Compound & Space group & Case & Theory & Remark & Result & measured \\
\hline
monoclinic WSnO$_{5}$ & Pm, #6 & +3.6% uniaxial deformation along [001] & GGA-PBEsol & - & strain energy per atom 3.325 meV/atom; σ (uniaxial, tension positive) 2.283 GPa & - \\
hexagonal TiLu$_{2}$Ba & P-6m2, #187 & - & GGA-PBEsol & - & density of states within about 0.2 eV of the Fermi energy 1.180 states/eV per atom; average band velocity magnitude at E$_{F}$ 2.698 10⁵ m/s & - \\
trigonal InScN$_{2}$ & P3m1, #156 & under biaxial strain of +0.75% in the (0001) plane & B3LYP & - & theoretical minimum direct energy gap 2.926 eV & - \\
tetragonal AlMnLa$_{2}$O$_{6}$ & P4/mmm, #123 & at 4 gigapascals & r²SCAN & doubtful & spin polarisation near the Fermi level 88.91 % & - \\
cubic Ag2O & Pn-3m & - & GGA-PBEsol & without LO-TO splitting & highest optical phonon frequency at Γ 566 cm⁻¹ & highest zone-centre phonon 540 cm⁻¹ (powder, 300 K, far-infrared absorption) \\
trigonal ZnMg$_{2}$O$_{3}$ & P-3m1, #164 & under biaxial strain of +1.5% in the (0001) plane & GGA-PBEsol & without LO-TO splitting & highest optical phonon frequency at Γ 598 cm⁻¹ & - \\
monoclinic CoNi$_{2}$MnB$_{2}$ & Cm, #8 & - & PET-OMat-S (machine-learned potential) & - & lowest zone-centre optic mode frequency (negative when imaginary) 86.58 cm⁻¹ & - \\
orthorhombic MoTi$_{3}$Si$_{8}$ & C222, #21 & under biaxial strain of -0.5% in the (001) plane & CHGNet 0.3.0 (machine-learned potential) & - & strain energy per atom 0.424 meV/atom; average in-plane stress (tensile positive) -0.951 GPa & - \\